Task: estimate the DFT-PBE result for cubic Hf4C3N (Pm-3m).
Answer: bulk modulus B0 249 GPa

Q: What does DFT-PBEsol give for a neutral missing arsenic atom (v_As) (site 2 of 2) in triclinic cobalt diarsenide (CoAs2) (P-1) (36 atoms/cell) (remark: doubtful: the moment doesn't fit the electron count, so bands are partly filled on this k-mesh)?
A: The M_tot per cell is 0.549 μB and the highest spin moment of any atom is 0.250 μB.

Q: What does r2SCAN+D3(BJ) give for neutral oxygen at an interstitial site (O_i) in trigonal ordered In0.25Ga0.75S (P3m1) (32-atom supercell, elemental reference states)?
A: The formation enthalpy is -2.5 eV.

Q: What does MS2 give for carbon-site nitrogen (N_C) in tetragonal ZrCu2MgC2 (P4/mmm) (N doping level: 25%)?
A: The N(E) within ~0.4 eV of EF is 0.406 states/eV per atom.

Task: estimate the MACE-MPA-0 (machine-learned potential) result for orthorhombic ordered Si1.5Ge0.5C (Imm2).
Answer: V/N 13 Å³/atom

Task: estimate the SevenNet-l3i5 (machine-learned potential) result for nitrogen-site selenium (Se_N) (next to 3 In and 3 Sc) in triclinic In3Sc4N7 (P-1) (on 1 of 14 sublattice sites).
Answer: substitution energy 2.0 eV

Q: What does DFT-PBE give for the (001) face of ullmannite (nickel antimonide sulfide) (film 11.9 angstroms in thickness)?
A: The surface formation energy is 0.4 J/m².

Task: estimate the MACE-MPA-0 (machine-learned potential) result for tetragonal Ti2NbHfSr2Ba2O12 (P-4m2).
Answer: frequency of the highest optical mode at Γ in the computed cell 793.4 cm-1

Task: estimate the DFT-r2SCAN result for monoclinic KO3Cl(010) surface (film 16.8 angstroms in thickness).
Answer: IP 6.9 eV

Q: What does PBE+rVV10L give for a film with its surfaces parallel to the (100) planes of NiFe4 (slab thickness ca. 12 Å, Miller indices {211} referred to the underlying cubic lattice)?
A: The magnetic moment is 2.2 μ_B/atom.

Q: What does DFT (LDA) give for tetragonal BaFe2As2 (I4/mmm) (remark: doubtful)?
A: The N(E) within ~0.4 eV of EF is 0.800 states/eV per atom.

Q: What does WC give for gamma-CuTi(001) surface (film 17.5 angstroms in thickness) (remark: doubtful: it includes the strain energy of another functional's geometry)?
A: The surface formation energy is 2.7 J/m².

Q: What does DFT-PBE give for trigonal Cd2PI(11-20) surface (P3m1) (film 10.9 angstroms in thickness)?
A: The IP is 4.9 eV.

When Sr2GaTaO6 (I4/m) is measured, a = 5.577 Å (X-ray powder diffraction).
Task: estimate the DFT-r2SCAN result for Sr2GaTaO6 (I4/m).
Answer: length of lattice vector a 5.561 Å, c 7.927 Å, crystallographic density Dx 7.070 g/cm3, ⟨dNN⟩ 2.111 Å and minimum nearest-neighbour distance 1.978 Å

Q: What does DFT (LDA) give for monoclinic ordered Sb2Te1.5Se1.5(010) surface (Cm) (film 8.3 angstroms in thickness)?
A: The ⟨dNN⟩ is 2.679 Å, the slab thickness between the outermost nuclei is 11.79 Å and the minimum nearest-neighbour distance is 2.558 Å.

Task: estimate the DFT-PBEsol result for tellurium-site antimony (Sb_Te) in trigonal PtSeTe (P3m1) (on 1 of 9 sublattice sites).
Answer: N(E) within ~0.4 eV of EF 0.304 states/eV per atom